First-principles data

[PBE0] thiospinel MnCr2S4: mean atomic volume = 18.7 Å³/atom; vs measured: volume 18.45 Å³/atom (diffraction)
[PBE+D3] Fe2B2O5 (space group P-1) (remark: D3 may have made this false): mean atomic volume = 9.8 Å³/atom